[PET-MAD-S 1.6 (machine-learned potential)] Ag (elemental silver): mean atomic volume = 17.5 Å³ per atom [measured: volume 17.06 Å³/atom (diffraction)]
[PET-OMat-S (machine-learned potential)] Si2GeO6 [C222, orthorhombic], +1% uniaxial strain parallel to [100]: mean atomic volume = 14.9 Å³ per atom
[CHGNet 0.3.0 (machine-learned potential)] PbLaV2O5 [P4/mmm]: mean atomic volume = 14.1 Å³ per atom
[PBE] Na2Te [Pnma]: mean atomic volume = 30.0 Å³ per atom [measured: Na2Te (Fm-3m): volume 32.42 Å³/atom (diffraction)]
[PET-OMat-S (machine-learned potential)] HfSi2CGe2 [Imm2, orthorhombic]: mean atomic volume = 18.7 Å³ per atom
[PBEsol] NaCuO [I4/mmm, tetragonal]: mean atomic volume = 15.0 Å³ per atom [measured: volume 15.27 Å³/atom (diffraction)]
[PET-OMAD-S (machine-learned potential)] Pb2SiSe4 [P2_1/c, monoclinic], under biaxial strain of +1.5% in the (001) plane: mean atomic volume = 28.2 Å³ per atom [measured: unstrained Pb2SiSe4 (P21/c): volume 27.97 Å³/atom (diffraction)]
[PET-MAD-S 1.6 (machine-learned potential)] Li2PdAg [Fm-3m, cubic]: mean atomic volume = 14.0 Å³ per atom
[PET-OMAD-S (machine-learned potential)] ScLuAl2O6 [Pmma, orthorhombic], external pressure of 4 GPa: mean atomic volume = 9.5 Å³ per atom
[PBE] Mg7Tb13Co4 [R3m]: mean atomic volume = 25.4 Å³ per atom
[r2SCAN] Na6PBi [P-6m2, hexagonal], under biaxial strain of +0.75% in the (0001) plane: mean atomic volume = 27.1 Å³ per atom
[MACE-MPA-0 (machine-learned potential)] Ta5NbN6 [R3], at 3 GPa (remark: doubtful: it relaxed to a cell whose proportions differ from the given one's by over 8%): mean atomic volume = 12.5 Å³ per atom
[PBE] Nb4AsP3 [C2, monoclinic], -2.4% uniaxial strain parallel to [010]: mean atomic volume = 16.2 Å³ per atom
[SevenNet-0 (machine-learned potential)] PbSrZr2O6 [Fm-3m, cubic]: mean atomic volume = 14.9 Å³ per atom
[LAK] BaPbZr2O6 [P4/mmm, tetragonal]: mean atomic volume = 15.0 Å³ per atom
[WC] ScAlN2 [R-3m, rhombohedral]: mean atomic volume = 9.8 Å³ per atom
[PET-MAD-S 1.6 (machine-learned potential)] Ge2STe [Cm], at 4 GPa: mean atomic volume = 22.3 Å³ per atom
[SevenNet-l3i5 (machine-learned potential)] TiSi2O6 [C222], P2 order with 33% unlike pairs: mean atomic volume = 15.8 Å³ per atom
[PBEsol] In2GaP3 [P3m1, trigonal]: mean atomic volume = 23.6 Å³ per atom
[GFN1-xTB (tight binding)] In2Ga5AlN8 [Cm, monoclinic]: mean atomic volume = 13.8 Å³ per atom
[PBE] SiGe3O8 [Pmm2, orthorhombic]: mean atomic volume = 9.2 Å³ per atom
[GFN1-xTB (tight binding)] NbMoSe4 [P-6m2, hexagonal], under biaxial strain of -1.5% in the (0001) plane (remark: doubtful: it relaxed to a cell whose proportions differ from the given one's by over 8%): mean atomic volume = 18.3 Å³ per atom
[AM05] RuIr3O8 [R-3]: mean atomic volume = 9.5 Å³ per atom
[PBE] fcc titanium: mean atomic volume = 17.4 Å³ per atom [measured: Ti (P63/mmc): volume 17.66 Å³/atom (diffraction)]
[PBEsol] K2RbBiCl6 [Fm-3m, cubic]: mean atomic volume = 36.9 Å³ per atom
[PBE] TaSbO5 [Cmmm, orthorhombic], external pressure of 5 GPa: mean atomic volume = 18.3 Å³ per atom
[PBEsol] perovskite Ti3AlC: mean atomic volume = 14.2 Å³ per atom
[PBEsol] Cd2ZnSe3 [P3m1, trigonal], under biaxial strain of +0.75% in the (11-20) plane: mean atomic volume = 26.4 Å³ per atom
[CHGNet 0.3.0 (machine-learned potential)] FeB2 [P6/mmm], +2.4% uniaxial strain along [0001]: mean atomic volume = 7.4 Å³ per atom [measured: unstrained FeB2 (P6/mmm): volume 8.12 Å³/atom (diffraction)]
[MACE-MPA-0 (machine-learned potential)] Bi3TiAl2O9 [P4/mmm], at 12 GPa: mean atomic volume = 10.8 Å³ per atom
[PBE] inverse perovskite Sc3InN: mean atomic volume = 17.9 Å³ per atom [measured: volume 17.60 Å³/atom (diffraction)]
[PET-OMat-S (machine-learned potential)] Hf4Sn2SiGeO16 [Pmmm, orthorhombic], -1% uniaxial strain parallel to [010]: mean atomic volume = 11.6 Å³ per atom